{"compound": "Pt2AsP3", "space_group": "R-3", "method": "r2SCAN+rVV10", "modulus of rigidity [GPa]": 124, "tensile modulus [GPa]": 304}
{"compound": "PtGe3O8", "space_group": "#113", "method": "r²SCAN", "modulus of rigidity [GPa]": 129, "tensile modulus [GPa]": 332}
{"compound": "ordered ZnGa2Se2.4S1.6", "space_group": "#121", "method": "r2SCAN+rVV10", "modulus of rigidity [GPa]": 30, "tensile modulus [GPa]": 76}
{"compound": "Ti3NbC4", "space_group": "Pm-3m", "method": "r²SCAN", "modulus of rigidity [GPa]": 209, "tensile modulus [GPa]": 501, "lab value": "Ti0.75Nb0.25C (alloy, Fm-3m): Young's modulus = 497 GPa (nanoindentation)"}